- TlSiS3 [P-31m], +0.5% biaxial strain in the (0001) plane: vdW-DF3-opt1 volume 22.5 Å³ per atom
- C4CrHfSi2 [No. 156]: vdW-DF-cx magnetic moment 0.25 μB per atom
- YSc3Al4Pb4 intermetallic [No. 8]: PBEsol lowest optical phonon at the zone centre (negative if imaginary) 53.91 cm⁻¹
- AgHg2InSSe3 [No. 8]: PET-OMat-S+D3(BJ) (machine-learned potential) formation energy -0.28 eV per atom
- Co2GeLa2Si [No. 99]: LDA (remark: doubtful: it includes the strain energy of another functional's geometry) formation energy -0.68 eV per atom
- CuLuOTe [No. 129]: SevenNet-0 (machine-learned potential) volume 18.2 Å³ per atom
- HfIrCu2 [P4/mmm], on the lattice of HfIrRh2: PBEsol phonon-limited resistivity at 300 K 28.1 μΩ cm
- GeSi2 [No. 74], -2% (001) biaxial strain: LDA energy relative to the unstrained cell 8.733 meV/atom, mean in-plane stress, positive in tension -3.475 GPa
- Pd2PtAu intermetallic [No. 123]: HSE06 density of states within about 0.2 eV of the Fermi level 0.966 states/eV per atom, mean Fermi velocity 3.793 10⁵ m/s, elastic constant C11 261.2 GPa, elastic constant C12 130.0 GPa, elastic constant C13 173.2 GPa, elastic constant C33 226.6 GPa
- MgNbPt2 [Cmmm]: r²SCAN density 13.31 g/cm³, mean distance to the nearest neighbour 2.779 Å, mean distance from Nb to its 12 nearest neighbours 2.836 Å
- Mg4ZrSnO8 (magnesium zirconium tin oxide) [No. 10]: PBEsol volume 11.3 Å³ per atom
- beta-N4Si3 [No. 176], +1% (0001) biaxial strain: r2SCAN+rVV10 volume 10.5 Å³ per atom; vs measured: unstrained N4Si3 (P63/m): volume = 10.39 Å³/atom (150 K, diffraction)